First-principles data

ZrPo (space group P63/mmc)
functional: DFT (PBEsol)
average volume per atom: 25.4 Å^3/atom
experiment: volume 24.30 Å³/atom (diffraction)

Au6PtIn (space group I4/mmm, tetragonal)
functional: HSE06 hybrid DFT
remark: doubtful: it includes the strain energy of another functional's geometry
ΔHf: -0.14 eV/atom

2H-NbS2, initial structure trigonal prismatic 2H
functional: DFT-LDA
ΔHf: -1.19 eV/atom
experiment: NbS2 (phase not stated): formation enthalpy -356 kJ/mol (298.15 K)

ZnRu9Fe2 (space group P4/mmm, tetragonal)
functional: r2SCAN meta-GGA
remark: doubtful
average volume per atom: 13.4 Å^3/atom

Ni7Co (space group Fm-3m, cubic), -1.5% (001) biaxial strain
functional: DFT (PBEsol)
density: 9.532 g/cm^3
⟨dNN⟩: 2.411 Å
shortest center-to-vertex distance in the Co coordination polyhedron: 2.411 Å
largest Co–ligand distance in the first coordination shell: 2.450 Å
out-of-plane strain normal to (001): 1.685 %

Cr4SiC2P (space group P-6m2), on the lattice of Nb4SiC2P
functional: DFT (PBEsol)
magnetization M: 0.66 μB/atom

CO2 (space group P42/mnm, tetragonal), P41212 before optimization
functional: AFQMC
cohesive energy per atom: 5.695 eV/atom

CuLi4Cl5 (space group R3m, rhombohedral)
functional: HSE06 hybrid DFT
calculated smallest direct gap: 3.691 eV

SnIrTe4 (space group C2/m, monoclinic)
functional: HSE06 hybrid DFT
electronic density of states near the Fermi level (within about 0.4 eV): 0.376 states/eV per atom

2H-TaS2, [1-100] axis strained by +2.4%, remaining dimensions unchanged
functional: HSE06+D3(BJ)
calculated E_gap: 0.00 eV

Ga4InPSb4 (space group I-4, tetragonal), at the lattice parameters of InAl4PSb4
functional: r²SCAN0
calculated smallest direct gap: 1.562 eV

ordered Zr0.75Ti0.25As (space group P3m1, trigonal)
functional: r2SCAN meta-GGA
elastic modulus C33: 216.8 GPa
elastic modulus C44: 113.9 GPa
Poisson's ratio (Hill): 0.257
longitudinal sound velocity vl (polycrystalline): 5.831 km s⁻¹
polycrystalline transverse sound velocity: 3.337 km s⁻¹
θD from the mean sound velocity: 408.9 K

cubic Hf3N4 (space group I-43d, cubic), +2.4% strain applied along the [111] axis
functional: HISS
average volume per atom: 10.8 Å^3/atom
experiment: unstrained Hf3N4 (I-43d): volume 10.75 Å³/atom (diffraction)

Sr4MgZnSb4 (space group Cm)
functional: r2SCAN meta-GGA
cell length a: 17.73 Å
length of lattice vector b: 4.720 Å
length of lattice vector c: 7.980 Å
density: 4.611 g/cm^3
⟨dNN⟩: 3.022 Å
conventional-cell β: 91.05 degrees

C2H2N2O (space group Pnma, orthorhombic), at 2 gigapascals
functional: B1WC
calculated smallest direct gap: 5.221 eV

In3La6PSe2 (space group C2/m, monoclinic)
functional: HSE06 hybrid DFT
electronic density of states near the Fermi level (within about 0.4 eV): 0.454 states/eV per atom

MgSrSi (space group Pnma, orthorhombic)
functional: DFT (PBEsol)
cell length a: 7.734 Å
length of lattice vector b: 4.570 Å
length of lattice vector c: 8.377 Å
density: 3.141 g/cm^3
⟨dNN⟩: 2.921 Å

MgTl2FCl3 (space group Immm, orthorhombic)
functional: r2SCAN meta-GGA
harmonic average of the effective mass of holes over crystal directions: 0.648 m0

ZrHf3O2Te2 (space group P3m1, trigonal), at the lattice parameters of Hf3ZrC2Te2
functional: DFT (PBEsol)
bulk modulus B0: 129 GPa

PtSe (space group R-3m, rhombohedral)
functional: optB86b-vdW
average volume per atom: 19.8 Å^3/atom

wolframite WNiO4, +2% (010) biaxial strain
functional: DFT (PBEsol)
magnetization M: 0.33 μB/atom

Pb4SSeTe2 (space group I4/mmm)
functional: B1WC
calculated E_gap: 0.82 eV

AlInCu2SSe3 (space group P1, triclinic)
functional: HSE06 hybrid DFT
ΔHf: -0.73 eV/atom

Sn2ZnCa2 (space group C2/m, monoclinic)
functional: DFT (PBEsol)
electronic density of states near the Fermi level (within about 0.2 eV): 0.333 states/eV per atom